First-principles data

Within PBEsol, the (100) surface of Zr2PtSi2 (Immm) (7.6 Å film) is found to have a surface energy of 2.43 J/m². Cs2RuF2IBr3 (Fmm2) was studied in r2SCAN (remark: doubtful: the cell and its end members may not have kept one structure), where its energy of mixing from Cs2RuF2Br4 and Cs2RuF2I4 in the I4/mmm structure equals 4.635 meV/atom. Within MS0, a neutral phosphorus antisite on the germanium site in a sheet of germanium phosphide (periodic cell with 48 atoms) is found to have a calculated widest gap near the Fermi level of 1.683 eV and a calculated gap between filled and empty levels of 0.000 eV. A neutral bromine antisite on the sulfur site in LuSBr (Pmmn) (vs. pure elements, 24 atoms/cell) was studied in r²SCAN+rVV10, where its formation energy equals 1.72 eV. the (1 0 0) SnTe3 surface (P4/nmm) (thickness t = 8.8 Å) was studied in HSE06, where its calculated band gap equals 0.00 eV. Within optB86b-vdW, a (100) film of HfVGa (about 9 Å thick (on the ordered crystal's own axes)) is found to have a density of states within about 0.2 eV of the Fermi level of 1.083 states/eV per atom. Within PBEsol+DMFT, a hydrogen dopant on an oxygen site (site 5 of 5) in BTO (C2221) (substitution level 1/18) (remark: doubtful: the result may have an error that comes from the set-up or the analysis) is found to have a largest lasting moment of a d shell in the paramagnet of 0.059 μB and a largest instantaneous moment of a d shell of 1.113 μB. Within mBEEF, Yb2H2BrCl (P4mm) is found to have a volume of 18.7 Å³ per atom. An isolated sheet of Zr2TaS6 (C2/m) (2-layer-thick film) was studied in vdW-DF-C09, where its density of states within about 0.2 eV of the Fermi level equals 0.352 states/eV per atom. karelianite (vanadium(III) oxide) was studied in PBEsol, where its density of states within about 0.4 eV of the Fermi level equals 0.513 states/eV per atom, its spin polarisation near the Fermi level equals 22.95 % and its largest spin moment on one atom equals 0.870 μB. Measurements on it find an ordered moment of 1.2 μB (for V). the (1 0 1) MgIn2Po4 surface (I-42m) (thickness t = 5.7 Å) was studied in r2SCAN, where its surface energy equals 0.25 J/m². the (1 1 0) MgYPt2 surface (Fm-3m) (thickness t = 7.0 Å) was studied in r²SCAN+SOC (remark: doubtful), where its density of states within about 0.2 eV of the Fermi level equals 0.318 states/eV per atom. Within MACE-MPA-0 (machine-learned potential), Sr9Sn3O2 (P-3m1) is found to have a bulk modulus of 36 GPa. La5PSe4 (I4/mmm) was studied in r2SCAN, where its formation energy equals -2.20 eV per atom. A neutral tantalum antisite on the niobium site (6-fold site) in TaNbN2 (P321) (vs. pure elements, 36 atoms/cell) was studied in PET-OMat-S (machine-learned potential), where its formation energy equals -0.30 eV. A neutral platinum-site vacancy in La2YPt2 (P4/mbm) (vs. pure elements, 30 atoms/cell) was studied in PBEsol, where its formation energy equals 2.59 eV. the (1 1 0) FeCoSb4 surface (P2/m) (thickness t = 8.4 Å) was studied in PBEsol (remark: doubtful), where its work function equals 4.57 eV. Within mBEEF, a neutral Si vacancy (site 7 of 7) in Si7Ge3Sn4 (P1) (28-atom cell, from the pure elements) (remark: doubtful: it includes the strain energy of another functional's geometry) is found to have a formation energy of 0.96 eV. A neutral Br vacancy (2-fold site) in CaTl2Br4 (P-1) (35-atom cell) was studied in LDA (remark: doubtful: a missing or small moment may come from starting with too little spin, or none), where its net spin moment of the cell equals 0.000 μB and its largest spin moment on one atom equals 0.000 μB. Within PBEsol, a zinc dopant on a copper site in orthorhombic SrCuO2 (substitution level 1/8) is found to have a density of states within about 0.4 eV of the Fermi level of 0.210 states/eV per atom. Within OFR2, a neutral O vacancy (site 2 of 2) in Ti2VO6 (P42/mnm) (36-atom cell) is found to have a net spin moment of the cell of 6 μB and a largest spin moment on one atom of 1.332 μB. Within r²SCAN+rVV10, MgPb2S3 (Immm) is found to have a calculated band gap of 0.88 eV. Within r2SCAN, Ga substituting for Au in TaRuAu (I4mm) (1 in 9) is found to have a calculated gap between filled and empty levels of 0.000 eV. An iron dopant on an osmium site in DyOs2Si2 (I4/mmm) (x_Fe = 25%) was studied in PBEsol, where its lattice constant a equals 4.058 Å, its lattice constant c equals 9.647 Å, its mean distance from the doped site to its 4 nearest neighbours equals 2.300 Å and its change in volume per atom equals -2.835 %. the (1 0 1) SmCo2Si2 surface (I4/mmm) (thickness t = 10.8 Å) was studied in PBEsol, where its surface energy equals 2.12 J/m². Within TASK, Pt5Se9Te (P1) is found to have a density of states within about 0.4 eV of the Fermi level of 0.211 states/eV per atom. A chlorine dopant on a polonium site in Fr5CuO2Po (P4/mmm) (substitution level 1/4) was studied in HSE06 (remark: doubtful: it includes the strain energy of another functional's geometry), where its substitution energy equals -0.40 eV. Within HSE06, the (1 0 0) FeCuAl surface (P4/nmm) (thickness t = 7.3 Å) is found to have a density of states within about 0.2 eV of the Fermi level of 0.197 states/eV per atom, a spin polarisation near the Fermi level of 36.21 % and a largest spin moment on one atom of 3.094 μB. A germanium dopant on a silicon site in Sc4Ga3Si (Pmm2) (substitution level 1/4) was studied in r²SCAN+SOC (remark: doubtful: it includes the strain energy of another functional's geometry), where its substitution energy equals -0.16 eV. Within r2SCAN, a neutral sulfur-site vacancy (site 1 of 5) in Pb10S9Se (C2/m) (vs. pure elements, 40 atoms/cell) is found to have a formation energy of 2.44 eV. Ca3Mg2Al (P2/m) was studied in LDA, where its density of states within about 0.4 eV of the Fermi level equals 0.723 states/eV per atom. Within v2-sregTM, an isolated sheet of germanium monosulfide (P63mc) (1L nanosheet) (remark: doubtful) is found to have an ionization energy of 6.72 eV. As measured, GeS (orthorhombic layered, Pnma) has an ionisation energy of 5.74 eV (XPS).